DFT results

Crystal & Space group & Case & measured & Method & Remark & Result \\
\hline
MoW3GeSi7 & Pmm2 & - & - & DFT (PBEsol) & - & calculated band gap 0.00 eV \\
In3Ag & I4/mmm & biaxial ε∥ = +1%, (001) plane & - & DFT-LDA & - & density of states within about 0.2 eV of the Fermi level 0.408 states/eV per atom; mean Fermi velocity 12.76 10⁵ m/s; energy relative to the unstrained cell 1.388 meV/atom; mean in-plane stress, positive in tension 0.962 GPa \\
InAl2AsP2 & Cm & - & - & DFT-LDA & doubtful: it includes the strain energy of another functional's geometry & energy of formation -0.44 eV per atom \\
FeMnCr4B4 & P4/m & at the lattice parameters of Mo4MnFeB4 & - & DFT-LDA & - & density of states within about 0.2 eV of the Fermi level 0.942 states/eV per atom; spin polarisation near the Fermi level 14.18 %; largest spin moment on one atom 1.778 μB \\
Si2GeSn & P3m1 & uniaxial [1-100] strain of -2.25%, laterally clamped & - & DFT (PBEsol) & - & density of states within about 0.2 eV of the Fermi level 0.140 states/eV per atom; energy relative to the unstrained cell 4.101 meV/atom; uniaxial stress, positive in tension -2.460 GPa \\
C3Si & P3m1 & - & - & DFT (PBE) & - & density 3.267 g/cm³; mean distance to the nearest neighbour 1.658 Å; lattice constant a 2.826 Å; lattice constant c 14.14 Å; mean distance from the C site to its 4 nearest neighbours 1.722 Å \\
CrB-type CaSi & - & -2% uniaxial deformation along [010] & unstrained CaSi (Cmcm): volume 24.22 Å³/atom (diffraction) & SevenNet-l3i5 (machine-learned potential) & - & volume 23.5 Å³ per atom \\
B4 MgO & - & - & MgO (Fm-3m): volume 9.33 Å³/atom (298 K, diffraction) & vdW-DF & - & volume 12.6 Å³ per atom \\
NaSi & Fm-3m & - & - & DFT (PBEsol) & - & density 1.750 g/cm³; mean distance to the nearest neighbour 2.893 Å; lattice constant a 5.787 Å; shortest distance from Na to another atom 2.893 Å \\
TiZrPb2O6 & P4mm & - & - & rSCAN & doubtful: it includes the strain energy of another functional's geometry & energy of formation -2.63 eV per atom \\
ZnMgO2 & R-3m & -1% uniaxial deformation along [0001] & - & PBEsol+D3(BJ) & - & volume 9.3 Å³ per atom \\
Pt2Mn5Re & Amm2 & -0.8% uniaxial deformation along [001] & - & SCAN & doubtful & density of states within about 0.2 eV of the Fermi level 0.457 states/eV per atom \\
AlBN2 & Amm2 & under 3 GPa pressure & - & optB88-vdW & - & hole mass (harmonic mean over directions) 1.121 m_e \\
GeSe & - & 2D form & - & DFT (PBE) & without LO-TO splitting & top optical phonon 274 cm⁻¹ \\
PbSe & - & 2D form & - & BLYP & - & electron affinity 3.04 eV \\
MgLaLuO4 & I4mm & - & - & hybrid DFT (HSE06) & - & calculated smallest direct gap 4.490 eV \\